Calculated properties

compound, symmetry, theory, B_0 [GPa], measured
CsAu3Sn, Pm-3m, r²SCAN+rVV10, 50, -
Li3TiN2, Ia-3, DFT-r2SCAN, 114, -
Mn3Pb, Cmcm, DFT-r2SCAN, 62, -
orthorhombic CrN, Pmmn, DFT-PBEsol, 278, "CrN (Pnma): bulk modulus = 262 GPa (powder, 295 K, synchrotron XRD in a diamond-anvil cell)"
CoMn2O5(OH), Pmn21, DFT-r2SCAN, 215, -
K9Co7O16, P2, r²SCAN+U, 50, -
ceria (CeO2), Fm-3m, DFT-r2SCAN, 192, bulk modulus = 220 GPa (fluorite)
PrH3, Fm-3m, DFT-r2SCAN, 87, -
Fe3Ir4Ga, P4/mmm, DFT-r2SCAN, 254, -
LiMnMoO4F, C2/c, DFT-r2SCAN, 69, -
Rb2HfIrO6, Fm-3m, DFT-r2SCAN, 175, -
Ni6AlSi, P4/mmm, DFT-r2SCAN, 222, -
Co2Pd7Te6, C2, DFT-r2SCAN, 79, -
vanadium(IV) oxide, P21/c, r²SCAN+U, 160, "bulk modulus = 213 GPa (monoclinic M1, 300 K, high-pressure powder XRD)"
Ca2SnS4, C2/m, r²SCAN+rVV10, 49, -
Fe3Ni, P63/mmc, DFT-PBEsol, 223, -
Fe3Ni2N, C2/m, DFT-r2SCAN, 186, -
BC3N, R3m, DFT-r2SCAN, 140, -
trilithium niobate, P4122, DFT-r2SCAN, 99, -
Mn6Cu3Ga, P4mm, DFT-r2SCAN, 101, -
NiAlSb, F-43m, DFT-r2SCAN, 114, -
La4Y2O9, C2/m, DFT-r2SCAN, 136, -
Mg3IrO6, Ia-3, DFT-r2SCAN, 148, -
Ba2CrMn2P2O2, P4/mmm, DFT-r2SCAN, 73, -
NbV5Hg2, P-4m2, DFT-r2SCAN, 132, -
SrMnN, Cmcm, DFT-r2SCAN, 50, -
LiFeN, Pmn21, DFT (LDA), 122, -
W26S53, Cm, r²SCAN+D4, 48, -
Mg7Al22O40, Cm, DFT-r2SCAN, 203, -
B2PS, P-3m1, r²SCAN+rVV10, 77, -
W3GeSi5, P-4m2, DFT-r2SCAN, 226, -
wurtzite lithium fluoride, -, DFT-r2SCAN, 58, "LiF (Fm-3m): bulk modulus = 70 GPa (isothermal, extrapolated to 0 K)"